DFT results

We ran HSE on Ge2P2S6 (space group Pc, #7) and found that its computed band gap is 2.9 eV. We ran G0W0 with spin-orbit coupling on Tl2Hg3Te4 (space group C2/c, #15) and found that its computed band gap is 1.3 eV. Experiment gives it an optical gap of 0.9 eV (at an unstated temperature). We ran r²SCAN on Nb3Mo3AlSn (space group R3, #146) and found that its computed band gap is 0.0 eV. We ran HSE on ScSiSe3 (space group P-31m, #162) and found that its computed band gap is 2.0 eV. When Hf3SbN (space group Cmcm, #63) is calculated with HSE, the computed band gap is 0.0 eV. We ran r²SCAN on WCr2 (space group Fd-3m) and found that its computed band gap is 0.0 eV. When NaSbTe2 (space group R-3m, #166) is calculated with HSE, the computed band gap is 1.1 eV. When NaSbTe2 (alloy, Fm-3m) is measured, the band gap is 0.47 eV. We ran HSE on Rh4Sn5 (space group P-4c2) and found that its computed band gap is 0.0 eV. We ran HSE on FeSi35C36 (space group P3m1, #156) and found that its computed band gap is 0.0 eV. When LiPrP (space group P4/nmm, #129) is calculated with r2SCAN+rVV10 (remark: 4f levels left out), the computed band gap is 0.0 eV. We ran GW (G₀W₀@r2SCAN) on BiScS3 (space group Pnma) (start: r²SCAN) and found that its computed band gap is 2.4 eV. When SrMg (space group Pm-3m, #221) is calculated with r²SCAN, the computed band gap is 0.0 eV. When Zn3BeS4 (space group R3m, #160) is calculated with DD-r2SCANH with spin-orbit coupling, the computed band gap is 4.4 eV. When Zr4Ni3As8 (space group P-4m2, #115) is calculated with HSE, the computed band gap is 0.0 eV. When Cd2Sn2As3P (space group C2, #5) is calculated with HSEsol, the computed band gap is 0.5 eV. When magnesium orthovanadate (space group Cmce, #64) is calculated with HSE, the computed band gap is 5.0 eV. Measurements on it find an optical gap of 3.85 eV (fundamental absorption boundary, optical absorption). We ran HSE on Cs4KLiGa2F12 (space group R-3m, #166) and found that its computed band gap is 8.8 eV. When Cd4TeSe3 (space group Pmm2, #25) is calculated with HSE, the computed band gap is 1.2 eV. When Sc4N2S3 (space group C2/m, #12) is calculated with GW (G₀W₀@r2SCAN), the computed band gap is 2.8 eV. We ran HSE on Zr8C3N4 (space group C2/m, #12) and found that its computed band gap is 0.0 eV. When CaLa12Ag3Ge4S28 (space group P3) is calculated with r2SCANh, the computed band gap is 0.7 eV. We ran HSE on CdZn4Te5 (space group P3m1, #156) and found that its computed band gap is 1.8 eV. We ran rev-vdW-DF2 on aluminum monoselenide (space group R-3m, #166) and found that its computed band gap is 1.1 eV. When Dy5Si2BO13 (space group Pm) is calculated with HSE (remark: 4f levels left out), the computed band gap is 6.3 eV. We ran HSE on Fe5(PO4)4 (space group P-1, #2) and found that its computed band gap is 1.1 eV. When MgSnO3 (space group R3c) is calculated with HSE, the computed band gap is 4.2 eV. In experiments on MgSnO3 (phase not stated), the optical gap is 3.38 eV (film, direct allowed, spray-deposited from 1:1 Mg:Sn solution, annealed at 500 C, Tauc plot). When ScInS3 (space group I41/amd, #141) is calculated with HSE06+D3, the computed band gap is 2.5 eV. When Ba6Sm2CoAl3O15 (space group Cc, #9) is calculated with r²SCAN (remark: 4f levels left out), the computed band gap is 2.2 eV. We ran B3LYP on TiZn8In7P8S8 (space group R3m, #160) and found that its computed band gap is 1.6 eV. We ran HSE on α-tellurium dioxide (space group P41212, #92) and found that its computed band gap is 4.2 eV. Experiment gives TeO2 (P41212) a band gap of 3.58 eV (powder, 295 K, diffuse reflectance). When Sr16ErSc15O40 (space group Cm, #8) is calculated with HSE (remark: 4f levels left out), the computed band gap is 5.3 eV. We ran r2SCAN+rVV10 on HgCd3Te4 (space group P-43m) and found that its computed band gap is 0.7 eV. When Cd0.75Hg0.25Te (alloy, F-43m) is measured, the optical gap is 1.15 eV (film, electrodeposited as x = 0.72, annealed at 300 C with Hg loss, optical absorption).